DFT results

[optB86b-vdW] zinc blende Si₀.₅Ge₀.₅, +1% axial strain in the [111] direction: computed lowest direct bandgap = 1.378 eV
[PBEsol] PbMgS₂ (R3m), P = 8 GPa: computed lowest direct bandgap = 1.380 eV
[PBE] clinoenstatite-type magnesium metagermanate, P = 3 GPa: computed lowest direct bandgap = 2.640 eV; vs experimental value: MgGeO3 (Pbca) at ambient pressure: optical gap 5.68 eV (polycrystal, 295 K, diffuse reflectance)
[BLYP] CaCH₂O₃Cl (C2/m): computed lowest direct bandgap = 3.644 eV